Simulation summary

Co₂Mn₂Y [I4/mmm], +1% biaxial strain in the (110) plane by r2SCAN (remark: doubtful) -> strain normal to the (110) plane -0.720 %
As₃BiCa₃Mg₆Sb₂ [P31m] by GW (G0W0 from r2SCAN) -> calculated band gap 1.94 eV
Cd3InTa2Pd18 [I4mm] by PET-OMAD-S (machine-learned potential) (remark: without LO-TO splitting) -> top optical phonon 225 cm-1
Mo₂Nb₃W₃ [Cmm2] by r2SCAN -> density of states within about 0.2 eV of the Fermi level 0.554 states/eV per atom
Au₂Cd₃Sc₂ [C2/m] by r2SCAN -> density of states within about 0.2 eV of the Fermi level 0.434 states/eV per atom
HfTa2AlC3 [R3m] by r2SCAN -> density of states within about 0.2 eV of the Fermi level 0.509 states/eV per atom
Bi₄GaIn₃ [R-3m], on the lattice of In3GaSb4 by r2SCAN -> density of states within about 0.2 eV of the Fermi level 0.557 states/eV per atom
Al₄GeO₁₄Si₃ [R-3m] by HSE06 -> density 4.298 g/cm³, mean distance to the nearest neighbour 1.827 Å, lattice constant a 6.214 Å, lattice constant c 16.94 Å, mean distance from the Al site to its first shell of neighbours 2.183 Å
AuC₂GeW₄ [P-6m2] by PBEsol -> lowest optical phonon at the zone centre (negative if imaginary) 55.75 cm⁻¹
TiMoCo6 [P-6m2], -1% biaxial strain in the (0001) plane by LDA -> density of states within about 0.2 eV of the Fermi level 0.940 states/eV per atom
cubic perovskite BaNbO₃, at 12 GPa by r2SCAN -> volume 13.0 Å³/atom; vs measured: BaNbO3 (Pm-3m) at ambient pressure: volume 13.18 Å³/atom (diffraction)
In3GaNAs3 [R3m] by r2SCAN -> density of states within about 0.2 eV of the Fermi level 0.110 states/eV per atom
NbNi₂V₃ [P4/mmm] by r2SCAN -> lowest optical phonon at the zone centre (negative if imaginary) 87.49 cm⁻¹
WPd2NiGe2 [P-4m2], at 12 GPa by r2SCAN -> volume 14.1 Å³/atom
Al₂Cd₄Y₃ [C2/m] by HSE06 -> energy of formation -0.44 eV/atom
alpha-MoB2 [P6/mmm], -3% biaxial strain in the (11-20) plane by r2SCAN -> lattice constant a 2.965 Å, lattice constant c 3.225 Å, density 7.763 g/cm³, mean distance to the nearest neighbour 1.911 Å, shortest distance from Mo to its first shell of neighbours 2.332 Å, longest distance from Mo to its first shell of neighbours 2.385 Å; vs measured: unstrained MoB2 (AlB2 type, P6/mmm): density 7.78 g/cm³ (X-ray density); unstrained MoB2 (C32, P6/mmm): a = 3.04, c = 3.07 Å